DFT results

r²SCAN predicts that RuCo [#51] (on the lattice of RuIr) has a magnetic moment per atom of 1.05 μ_B/atom.
r²SCAN predicts that Ge2Si7C [#44] has a cell parameter a of 3.715 angstrom, a lattice constant b of 3.753 angstrom, a unit-cell edge length c of 26.50 angstrom, a mass per unit volume of 3.181 g/cc, a mean nearest-neighbour (NN) spacing of 2.260 angstrom and a shortest Ge–neighbor distance in the first coordination shell of 2.175 angstrom.
revTPSS predicts that Rh3Ni2 [#166] has a theoretical band-gap energy of 0.00 eV.
evGW0@PBEsol predicts that SrCaS4 [#125] has an E_onset (α = 10 μm⁻¹) of 4.206 eV, a 589 nm reflectivity of 15.79 %, an index of refraction n for 589 nm light of 2.319, an extinction coefficient at 589 nm of 0.000, an index of refraction n for 193 nm light of 2.886 and an extinction coefficient at 193 nm of 2.065.
r2SCAN-L gives cubic LaH2 a volume per atom of 14.9 Å³/atom. Experiment gives it a volume of 15.17 Å³/atom (diffraction).
HSE06 gives AcCd2BiO6 [R3] (R3 order with 62% unlike pairs) a cell parameter a of 5.826 angstrom, a unit-cell edge length c of 15.18 angstrom, a mass per unit volume of 8.450 g/cc and a mean nearest-neighbour (NN) spacing of 2.169 angstrom.
PET-OMat-S (machine-learned potential) gives Ti2Mn2Pd2AlGe [#115] (remark: without LO-TO splitting) an ω_max(Γ) of 333 cm⁻¹.
HSE06 gives Mg3P2 [#12] (-0.8% biaxial strain in the (001) plane) a cell parameter a of 15.59 angstrom, a lattice constant b of 3.955 angstrom, a unit-cell edge length c of 9.705 angstrom, a mass per unit volume of 2.283 g/cc, a mean nearest-neighbour (NN) spacing of 2.521 angstrom and a shortest Mg–neighbor distance in the first coordination shell of 2.446 angstrom. Experimentally, unstrained Mg3P2 (Ia-3) has a density of 2.055 g/cm³.
r²SCAN predicts that Sc2GeSe [#69] has a density of states N(E) averaged over approximately EF ± 0.4 eV of 0.185 states/eV per atom and a total energy with respect to the Pmmn-ordered phase of -5.411 meV atom⁻¹.
AM05 gives ZrTiGeSi3 [#5] (+3.6% uniaxial strain along [001]) a density of states N(E) averaged over approximately EF ± 0.2 eV of 0.380 states/eV per atom.
HSE06 gives C7H10O5 [#1] (remark: doubtful) an electron band mass of 4.45 m₀.
PBEsol gives ZnMgAsO4F [#15] a volume per atom of 11.3 Å³/atom.
rev-vdW-DF2 predicts that Si5C3Ge2 [#156] has a formation enthalpy of 0.30 eV per atom.
OFR2 predicts that ReAgF6 [R-3] has a density of states N(E) averaged over approximately EF ± 0.2 eV of 0.804 states/eV per atom, a spin polarization near the Fermi level of 100 % and a highest spin moment of any atom of 1.699 μ_B.
r²SCAN gives Hf6CrSn2 [#189] (+3.6% biaxial strain in the (10-10) plane) (remark: doubtful: two programs disagree under PBEsol) an extinction coefficient at 589 nm of 2.760.
r²SCAN gives Ca3Al3Si2NbO14 [P321] (remark: doubtful) a reciprocal of the direction-averaged inverse hole effective mass of 3.042 m₀.
PBEsol gives MgCd2ZnTe4 [R3m] (R3m order with 10% unlike pairs) a volume per atom of 32.4 Å³/atom.
r²SCAN predicts that CsBrF6 [#166] has a Voigt–Reuss–Hill shear modulus of 5.63 GPa, a VRH Young's modulus of 15.23 GPa, an elastic stiffness constant C11 of 34.66 GPa, an elastic stiffness constant C12 of 13.42 GPa and an elastic stiffness constant C13 of 5.78 GPa.
PBEsol predicts that Nb3VO8 [#47] has a density of states N(E) averaged over approximately EF ± 0.4 eV of 0.502 states/eV per atom, a spin polarization near the Fermi level of 38.72 % and a highest spin moment of any atom of 1.630 μ_B.
PBEsol predicts that CdZnSSe [R3m] (+3.38% shear strain between [1-100] and [0001]) has a theoretical smallest direct gap of 0.703 eV. When Cd0.5Zn0.5S0.5Se0.5 (wurtzite, P63mc) is measured, the band gap is 2.43 eV (film, 300 K, optical transmission).
HSE06 predicts that Cs3Bi [P63/mmc] has a theoretical smallest direct gap of 0.490 eV.
DD-r2SCANH gives C4H10N2O4 [#19] (at 2 GPa) a theoretical smallest direct gap of 9.083 eV. Experiment gives C4H10N2O4 (P212121) at ambient pressure an optical gap of 5.1 eV (single crystal, UV-vis absorbance and diffuse reflectance edge).
MN12-SX gives Ag2HgGeSe2Te2 [#42] a theoretical band-gap energy of 0.16 eV.
LDA gives InTa3Bi5 [#191] (-1% biaxial strain in the (10-10) plane) a density of states N(E) averaged over approximately EF ± 0.2 eV of 0.521 states/eV per atom.
PET-OMAD-S (machine-learned potential) predicts that CuAuInAlTe4 [#82] (-0.8% biaxial strain in the (110) plane) has a volume per atom of 29.5 Å³/atom.
r²SCAN gives MgZnSSe [Pm] (-0.8% biaxial strain in the (001) plane) a volume per atom of 22.5 Å³/atom.
r²SCAN gives Rh3IrAl4 [#123] (+2% biaxial strain in the (110) plane) a density of states N(E) averaged over approximately EF ± 0.2 eV of 0.308 states/eV per atom, an elastic strain energy of 12.90 meV atom⁻¹ and a mean in-plane stress (negative in compression) of 7.411 GPa.
r2SCAN+D3(BJ) predicts that LiH3O2 [#12] (+0.75% biaxial strain in the (001) plane) has an elastic strain energy of -0.100 meV atom⁻¹ and a mean in-plane stress (negative in compression) of 0.367 GPa.
PET-OMat-S (machine-learned potential) gives Ru3Co4Sn2 [#164] (remark: not the ground state; without LO-TO splitting) an ω_max(Γ) of 252 cm⁻¹.
r2SCAN+rVV10 gives CH3SnNO [#62] an electron band mass of 1.17 m₀.
r²SCAN gives In3BAs4 [#44] a mass per unit volume of 5.313 g/cc, a mean nearest-neighbour (NN) spacing of 2.394 angstrom, a cell parameter a of 3.971 angstrom, a lattice constant b of 12.34 angstrom, a unit-cell edge length c of 8.357 angstrom and an average distance from the As site to the atoms in its nearest-neighbour shell of 2.512 angstrom.
PBEsol gives Ru3Ag2Cu2 [I4mm] a density of states N(E) averaged over approximately EF ± 0.2 eV of 0.962 states/eV per atom.